First-principles data

crystal; symmetry; case; observed; functional; remark; result
Hg3 Se1 Te3 Zn1; Pmm2; -; -; rev-vdW-DF2; -; lowest Γ-point phonon frequency excluding acoustic modes (imaginary reported as negative) -43.75 1/cm
C1 N2 Nb2 Ti1; I4/mmm; -; -; DFT-PBEsol; -; "c33 499.2 GPa; c44 127.8 GPa; Voigt-Reuss-Hill Poisson ratio ν_VRH 0.261; polycrystalline longitudinal sound velocity 8.431 km/s; polycrystalline shear wave velocity 4.795 km/s; θD from elastic constants 727.7 K"
B3 Os2; P6_3/mmc; -; -; DFT-PBEsol; -; bulk resistivity at room temperature 12.6 μΩ-cm
Al2 Cs1 K1 Si2; P4mm; -; -; SevenNet-0 (machine-learned potential); doubtful: it relaxed to a cell whose proportions differ from the given one's by over 8%; lowest Γ-point phonon frequency excluding acoustic modes (imaginary reported as negative) 36.48 1/cm
Cl1 Cs1 O6 Ti1; P312; -1.2% biaxial strain parallel to (0001); -; B1WC; -; calculated band gap 2.85 eV
MgCuAgHfTe4; I-4; -; -; DFT-r2SCAN; -; cell volume per atom 31.6 Å^3/atom
Au2 Cu1 Hf1; P4/mmm; keeping the TaAu2Cu lattice; -; DFT-PBEsol; -; D(E) averaged from about 0.2 eV below to about 0.2 eV above EF 0.531 states/eV per atom
Br1 Cl3 Na4; Pm-3m; -; -; DFT-r2SCAN; -; highest Γ-point phonon frequency of the simulation cell 202.5 1/cm
Ge2 N4 Si1; Imma; -1.5% biaxial strain parallel to (001); -; DFT-r2SCAN; -; "energy difference ΔE with respect to the unstrained lattice 6.541 meV atom⁻¹; average in-plane stress (tensile positive) -7.671 GPa"
Hf1 N1 Ta2; P4/nmm; -; -; HSE12s; -; cell volume per atom 15.1 Å^3/atom
At3 Cs1 Rb2; P-3m1; +0.5% biaxial strain parallel to (0001); -; rSCAN; -; "energy difference ΔE with respect to the unstrained lattice 0.084 meV atom⁻¹; average in-plane stress (tensile positive) 0.051 GPa"
Cd1 Se2 Te2 Zn3; Pmm2; -; -; DFT-PBEsol; -; "mh* (harmonic average over directions) 0.181 m_0; arithmetic mean of the Voigt and Reuss shear moduli 22.30 GPa; E_VRH 58.77 GPa; highest Γ-point phonon frequency of the simulation cell 208.6 1/cm; enthalpy of mixing ΔH_mix from the Pmm2 end members CdZn3Se4 and CdZn3Te4 17.93 meV atom⁻¹; Voigt-Reuss-Hill Poisson ratio ν_VRH 0.318"
Cd1 Mg1 Te3 Zn1; Cm; -; -; DFT-r2SCAN; -; formation energy -0.72 eV/atom
Nb2 Ta4 W3; P-3m1; -; -; N12; -; calculated band gap 0.00 eV
Cd1 In1 La1 Sr1; F-43m; -; -; DFT-HSE06; -; calculated band gap 0.00 eV
Bi3 In1 S6; R3m; +4.5% biaxial strain parallel to (0001); -; DFT (LDA); -; "energy difference ΔE with respect to the unstrained lattice 28.95 meV atom⁻¹; average in-plane stress (tensile positive) 4.208 GPa"
Nb1 Si1 Ta2; Ama2; -; -; OFR2; -; D(E) averaged from about 0.2 eV below to about 0.2 eV above EF 1.101 states/eV per atom
Cs3 F4 Tl1; R3m; +2% biaxial strain parallel to (0001); -; DFT-HSE06; -; lattice strain Δd/d0 of the (0001) planes -2.026 %
HfTi3Zn2; P-3m1; -; -; MACE-MPA-0 (machine-learned potential); -; cell volume per atom 17.0 Å^3/atom
Cd2HgSSe2; P1; -; -; Stillinger-Weber (force field); -; "polycrystalline shear wave velocity 2.146 km/s; θD from elastic constants 237.7 K"
F2 La1 Te2 Y1; P2/m; -; -; DFT-PBEsol; doubtful; "relative permittivity εr (electronic contribution, averaged over directions) 7.673; mean long-wavelength refractive index 2.770"
Al2 N1 P1; R3m; -; -; rVV10; -; cell volume per atom 15.5 Å^3/atom
Ga4 S2 Se1 Te1; Cm; +2% biaxial strain parallel to (100); -; PET-OMAD-S+D3(BJ) (machine-learned potential); without LO-TO splitting; highest Γ-point phonon frequency 328 1/cm
Rb2PbCl6; P-3m1; -; Rb2PbCl6 (Fm-3m): volume 29.63 Å³/atom (diffraction); optB86b-vdW; -; cell volume per atom 29.0 Å^3/atom